First-principles data

| Compound | Space group | Case | expt. | Functional | Volume per atom [Å³/atom] |
|---|---|---|---|---|---|
| Li2MoO4 | Fd-3m | - | Li2MoO4 (R-3): volume = 13.49 Å³/atom (150 K, diffraction) | r2SCAN meta-GGA | 10.6 |
| La₃ScSb₅ | P6₃/mcm | - | - | PET-OMat-S (machine-learned potential) | 28.6 |
| Ca₃CePd₄ | P4/mmm | - | - | SOGGA | 21.1 |
| Na₆CdSn₂ | C2/m | -3% biaxial strain in the (100) plane | - | PET-MAD-S 1.6 (machine-learned potential) | 27.6 |
| Fe₃Sn₄ | C2/m | at 1.5 GPa | - | PET-OMat-S (machine-learned potential) | 18.5 |
| KCd₂Ge₂As₃ | R3̄m | - | - | MACE-MPA-0 (machine-learned potential) | 27.5 |
| Ru5Pt4 | I4/mmm | - | - | HSE06 hybrid DFT | 14.0 |
| Y₃BiO₇ | Cmcm | - | - | SevenNet-0 (machine-learned potential) | 14.3 |
| Sn₃Ge₁₂Pb | P3m1 | +1% uniaxial strain along [11-20] | - | DFT (PBEsol) | 26.1 |
| Ca3Ga2O6 | I4/mmm | - | - | DFT (PBEsol) | 12.2 |
| Ti5Au | C2/m | - | - | r2SCAN meta-GGA | 16.8 |
| Ba₂SnSTe₂Se | Immm | - | - | PET-MAD-S 1.6 (machine-learned potential) | 34.0 |
| B1 cadmium oxide | - | +1% biaxial strain in the (110) plane | unstrained CdO (Fm-3m): volume = 12.94 Å³/atom (diffraction) | PET-MAD-S 1.6 (machine-learned potential) | 13.1 |
| Cu4CdHgSn2Te8 | Amm2 | at 8 GPa | - | r2SCAN meta-GGA | 26.8 |
| Ti₅WFe₄ | P4/mmm | at 4 GPa | - | MACE-MPA-0 (machine-learned potential) | 13.3 |
| TaRhCoCu | F-43m | - | - | DFT (PBEsol) | 13.1 |
| Cs₂Rb₂HgSb₂ | R3̄m | - | - | PET-MAD-S 1.6 (machine-learned potential) | 52.6 |
| CoPt₇ | I4/mmm | -0.8% biaxial strain in the (001) plane | - | EAM (force field) | 14.4 |
| Ni₂SSe₂ | R3̄m | - | - | rev-vdW-DF2 | 16.0 |
| lanthanum cuprate | Cmce | +3% biaxial strain in the (001) plane | unstrained La2CuO4 (Cmce): volume = 13.58 Å³/atom (diffraction) | DFT (PBEsol) | 13.6 |
| MgNi2Si3 | I4/mmm | - | - | DFT (PBEsol) | 14.1 |
| Ba₂CdH₆ | I4/mmm | - | - | DFT-LDA | 13.6 |
| Pb₂BiNbO₆ | C2/m | - | - | SevenNet-0 (machine-learned potential) | 15.6 |
| Pb3O4 | Pbam | at 9 GPa | Pb3O4 (P42/mbc) at ambient pressure: volume = 18.20 Å³/atom (293 K, diffraction) | r2SCAN meta-GGA | 15.0 |